DFT results

Calculations on trigonal WFe2Pb3O9 (P-3m1) with PBE+U yield an energy of formation of -1.76 eV per atom. With LDA, we obtain for trigonal Zr2SnCGe2 (P3m1) an energy of formation of 0.24 eV per atom. With rev-vdW-DF2, we obtain for orthorhombic CoLaO2S (Pmm2) an energy of formation of -1.97 eV per atom. Calculations on cubic SrF2 (Fm-3m) with r2SCAN yield an energy of formation of -4.23 eV per atom. When it is measured, the formation enthalpy is -1218 kJ/mol (powder, 298 K, precipitation calorimetry). Calculations on orthorhombic ordered Mo0.75W0.25S2 (Imm2) with PET-OMAD-S+D3(BJ) (machine-learned potential) yield an energy of formation of -1.08 eV per atom. Calculations on ZnSiPAs (I212121) with LDA yield an energy of formation of -0.19 eV per atom. With PBE, we obtain for Mg2MnNi (P63cm) an energy of formation of 0.04 eV per atom. Calculations on a sheet of Ga3Se2S with PBE yield an energy of formation of -0.61 eV per atom. With SevenNet-l3i5 (machine-learned potential), we obtain for tetragonal BNbO4 (I4_1/amd) an energy of formation of -2.49 eV per atom. Calculations on hexagonal SnWS4 (P-6m2) with LDA yield an energy of formation of -0.52 eV per atom. Calculations on 15R-SiC with PBEsol yield an energy of formation of -0.27 eV per atom. When SiC (R3m) is measured, the formation enthalpy is -65.6 kJ/mol (15R, 298 K). Calculations on NbTaW2Mo4 (R-3m) with SCAN (remark: doubtful: it includes the strain energy of another functional's geometry) yield an energy of formation of -0.13 eV per atom. With PBE, we obtain for orthorhombic Cr4Ti4CN7 (Amm2) (remark: doubtful: it includes the strain energy of another functional's geometry) an energy of formation of -1.22 eV per atom. Calculations on InGa5N2As4 (Pm) with PET-OMAD-S (machine-learned potential) yield an energy of formation of -0.15 eV per atom. Calculations on tetragonal NbBiBa2O6 (P4/mmm) with BLYP (remark: doubtful: it includes the strain energy of another functional's geometry) yield an energy of formation of -2.47 eV per atom. With PBEsol, we obtain for CuZr (Pm-3m) an energy of formation of -0.11 eV per atom. Calculations on tetragonal VLaO2S (P4/mmm) with PBEsol yield an energy of formation of -2.28 eV per atom. Calculations on NaCaAsO4 (Pnma) with LDA (remark: doubtful: it includes the strain energy of another functional's geometry) yield an energy of formation of -2.39 eV per atom. With WC, we obtain for tetragonal Cu2AuAsS4 (P-42m) an energy of formation of -0.06 eV per atom. With PET-MAD-S 1.6 (machine-learned potential), we obtain for tetragonal Sn4PbTe5 (I4/mmm) an energy of formation of -0.33 eV per atom. With PBE+D3(BJ), we obtain for monoclinic Cu4AgAs3S4 (Pm) (remark: doubtful: it includes the strain energy of another functional's geometry) an energy of formation of -0.09 eV per atom. With PBE, we obtain for rhombohedral Al2Fe15Y2 (R-3m) an energy of formation of -0.10 eV per atom. With LAK, we obtain for Ruddlesden-Popper HfSr2O4 (I4/mmm) (remark: doubtful: it includes the strain energy of another functional's geometry) an energy of formation of -3.54 eV per atom. With SevenNet-0+D3(BJ) (machine-learned potential), we obtain for tetragonal AgRbO (I4/mmm) an energy of formation of -0.79 eV per atom. Calculations on monoclinic SbTaS4 (Cm) with vdW-DF-cx (remark: doubtful: it includes the strain energy of another functional's geometry) yield an energy of formation of -0.63 eV per atom. Calculations on trigonal In3AsSb2 (P3m1) with BLYP+D3 yield an energy of formation of -0.25 eV per atom. Calculations on orthorhombic CdSSe4 (Pmn2_1) with MS2 (remark: doubtful: it includes the strain energy of another functional's geometry) yield an energy of formation of 0.01 eV per atom. Calculations on monoclinic V2MnCuS7 (C2) with vdW-DF-C09 (remark: doubtful: it includes the strain energy of another functional's geometry) yield an energy of formation of -0.63 eV per atom. With rSCAN, we obtain for orthorhombic ordered Sn0.5Si0.5O2 (Cmmm) (remark: doubtful: it includes the strain energy of another functional's geometry) an energy of formation of -2.23 eV per atom. Calculations on monoclinic Ca2Si2AsP2Br3 (Cm) with MACE-MPA-0 (machine-learned potential) yield an energy of formation of -0.73 eV per atom. With PBEsol, we obtain for NaCl-type SnAs an energy of formation of -0.10 eV per atom. With PBE+U, we obtain for rhombohedral Al8Co3KO17 (R3m) an energy of formation of -2.81 eV per atom.